Calculated properties

Task: estimate the r2SCAN, against HSE06's band edges result for H in an interstitial position (H_i) in ordered Rb0.5Li0.5Cl (space group Cmcm).
Answer: donor level below the CBM 2.56 eV, ionisation energy of the defect's deepest level with respect to the closer band edge 2.56 eV, energy of the defect's acceptor level (E_VBM = 0) 3.99 eV and formation energy of interstitial H⁺ with the Fermi level at the valence band maximum -1.11 eV

Q: What does DFT-r2SCAN give for the (110) surface of Mg2Rh3Zn (space group Cmmm)?
A: The E_vac − E_F is 4.0 eV.

Task: estimate the r2SCAN+rVV10 result for the Ni-Pt-Sn compound Ni2PtSn4 (space group R-3m).
Answer: shear modulus 54 GPa and Young's modulus E 141 GPa

Task: estimate the DFT-r2SCAN result for an isolated Mo solute atom in C11b tungsten disilicide.
Answer: solution energy of Mo -1.42 eV, solution enthalpy ΔH_sol of Mo at the solid solubility limit 0.00 eV and Mo solute misfit volume ΔV 0.0 Å³

Q: What does r2SCAN+rVV10 give for Co2(HPO2S)(HPO3)·2H2O (space group Pca2_1)?
A: The density is 2.71 g/cm^3, the E_compound − E_competing phases is 116 meV/atom and the cohesive energy is 4.26 eV atom⁻¹.

Task: estimate the DFT-r2SCAN result for the Mn-Co-Al compound Mn6Co5Al (space group Cmmm).
Answer: bulk modulus 78 GPa

Q: What does DFT-r2SCAN give for BiSb2Te3 (space group P-3m1)?
A: The volume per atom is 35 A^3/atom.

Task: estimate the DFT-r2SCAN result for h-AsRuZr.
Answer: bulk modulus 201 GPa

Q: What does r2SCAN+rVV10 give for the (1-10) surface of BiAu3(NO2)4(NO3)16 (space group P-1)?
A: The surface energy γ is 0.3 J m-2.

Q: What does DFT-r2SCAN give for Cs2Zn3S4 (cesium zinc sulfide) (space group Ibam)?
A: The self-trapped hole level depth is 0.94 eV and the STH binding energy is 0.19 eV.

Task: estimate the band alignment in G0W0 (on r2SCAN's bands) result for bismuth dioxide (110) (space group C2/c).
Answer: G0W0 ionization potential 6.52 eV, EA (G0W0) 4.01 eV, conduction-band margin for H₂ generation at pH 7 from one-shot GW 0.02 eV, G0W0 driving force for oxygen evolution at pH 7 1.26 eV and min(HER margin, OER margin) at pH = 7 (G0W0, lowest-energy facet) 0.02 eV

Q: What does r2SCAN+rVV10 give for AsGe3KP2 (010) (space group Pmc2_1)?
A: The E_vac − E_VBM is 3.5 eV.

Task: estimate the r2SCAN+rVV10 result for the Ni-Bi compound NiBi2 (space group C2/m).
Answer: crystal elongation from the Wulff construction 2.07, flatness of the Wulff construction 1.134, area fraction of the dominant facet family in the Wulff shape 27 %, weighted surface energy of the Wulff shape 0.51 J m-2, E_form (5 nm NP) 0.105 eV atom⁻¹ and sphericity Ψ of the equilibrium particle shape 0.86

Q: What does DFT-r2SCAN give for YSc15In32O72 (yttrium scandium indium oxide) (space group P3)?
A: The volume per atom is 12 A^3/atom.

Task: estimate the r2SCAN+D4 result for TaNb2Te6 (tantalum niobium telluride) (space group C2/m).
Answer: shear modulus 24 GPa and Young's modulus E 59 GPa

Task: estimate the DFT-r2SCAN result for the (100) surface of TiO (space group Fm-3m).
Answer: E_vac − E_F 1.9 eV
Experimentally, TiO (phase not stated) has a work function of 4.7 eV (photoemission spectroscopy).

Q: What does r2SCAN+rVV10 give for La4Bi2S9 (lanthanum bismuth sulfide) (space group Pnma)?
A: The net magnetization is 0.0 μB/atom.

Task: estimate the HSE06, on the structure from r2SCAN, of the electrons alone, at long wavelengths result for CaCrO3 (calcium chromium oxide) (space group Pnma).
Answer: birefringence 0.140 and refractive index n 2.542

Q: What does DFT-HSE06 give for NaSr8Cu15O16 (space group C2/m)?
A: The computed E_g is 3.3 eV.

Task: estimate the DFT-r2SCAN result for Bi5Os2O12 (space group C2/m).
Answer: ΔH_f -1.2 eV atom⁻¹

Task: estimate the r2SCAN+rVV10 result for Sc2CuSb4 (scandium copper antimonide) (space group P-4m2).
Answer: shear modulus 33 GPa and Young's modulus E 87 GPa

Q: What does the study of a defect (r2SCAN+rVV10, against HSE06's band edges) give for the S self-interstitial (S_i) in lead sulfide (space group Cmcm)?
A: The E_form (mid-gap Fermi level, growth conditions favoring the defect) is 1.01 eV and the interstitial formation energy at mid-gap (elemental reference) is 1.01 eV.

Q: What does DFT-r2SCAN give for the (010) surface of CsCuTe3 (cesium copper telluride) (space group C2/c)?
A: The VBM depth below vacuum (semi-local functional) is 3.67 eV and the semilocal EA is 3.14 eV.

Q: What does r2SCAN+rVV10 give for C5H4O2N4 (space group P-1)?
A: The bulk modulus is 14 GPa.

Q: What does DFT-r2SCAN give for a neutral S monovacancy (V_S) in Ag2GeHgS4 (space group Pc) (S-rich regime)?
A: The ΔE_f is 1.5 eV.

Task: estimate the DFT-r2SCAN result for potassium zinc phosphate (100) (space group P2_1).
Answer: surface energy γ 0.5 J m-2

Task: estimate the RPBE result for the (131) surface of Sc5TiN6 (scandium titanium nitride) (space group C2/m) (remark: on (131), N next to Sc, H to N and Sc).
Answer: RPBE activation energy for NH3 dissociation from the gas phase 0.29 eV, dissociation barrier of adsorbed NH3 (RPBE) 0.66 eV and E_TS for NH3 dissociation in RPBE 0.292 eV

Q: What does r2SCAN+rVV10 give for AgCd2GaS4 (silver cadmium gallium sulfide) (space group I-42m)?
A: The density is 4.77 g/cm^3, the E_compound − E_competing phases is 1 meV/atom and the cohesive energy is 3.35 eV atom⁻¹.
When AgCd2GaS4 (orthorhombic) is measured, the density is 4.726 g/cm³ (from X-ray cell).

Q: What does rev-vdW-DF2 give for the (001) surface of Nb5Te2 (niobium telluride) (space group I4/mmm)?
A: The E_vac − E_F is 4.1 eV.

Task: estimate the DFT-r2SCAN result for Ca2PaP3 (calcium protactinium phosphide) (space group C2/m).
Answer: volume per atom 24 A^3/atom

Q: What does r2SCAN+rVV10 give for Cr2Rh3 (space group Cmcm)?
A: The shear modulus is 109 GPa and the Young's modulus E is 277 GPa.

Task: estimate the DFT-HSE06 result for terbium tantalate (space group C2/c) (remark: 4f levels left out).
Answer: computed E_g 5.7 eV
Experiment gives it a band gap of 4.0 eV (optical transmittance).